HSE06 hybrid DFT run on TlSbO2 [P4mm] finished: computed band gap = 2.4 eV
r2SCAN+rVV10 run on Ta2Ge [I4/mcm] finished: computed band gap = 0.0 eV [expt.: Ta2Ge (phase not stated): band gap = 0 eV (a metal, no gap)]
HSE06 hybrid DFT run on Pb2BO3F [P1] finished: computed band gap = 4.1 eV
HSE06 hybrid DFT run on SiS2-type beryllium chloride finished: computed band gap = 7.9 eV
DD-r2SCANH with spin-orbit coupling run on BiInO3 [R3c] finished: computed band gap = 4.4 eV
r2SCAN+rVV10 run on Mg2K2Si2O7 [P-31m] finished: computed band gap = 6.1 eV
GGA-PBEsol run on lanthanum disilicide [P6/mmm] finished: computed band gap = 0.0 eV [expt.: LaSi2 (I41/amd): band gap = 0 eV (a metal, no gap)]
r2SCAN+U+rVV10 run on Cs2CrVBr6 [I4/mmm] finished: computed band gap = 1.0 eV
HSE06 hybrid DFT run on LiIn4F5 [I4/m] finished: computed band gap = 1.2 eV
r2SCAN meta-GGA run on hexagonal osmium diboride finished: computed band gap = 0.0 eV [expt.: OsB2 (orthorhombic, Pmmn): band gap = 0 eV (metallic, no gap)]
HSE06 hybrid DFT run on nitryl hexafluorobromate [P2/m] finished: computed band gap = 3.8 eV
r2SCAN meta-GGA run on lead fluorochloride [P-6m2] finished: computed band gap = 3.4 eV [expt.: PbClF (P4/nmm): optical gap = 4.59 eV (single crystal, transmission edge)]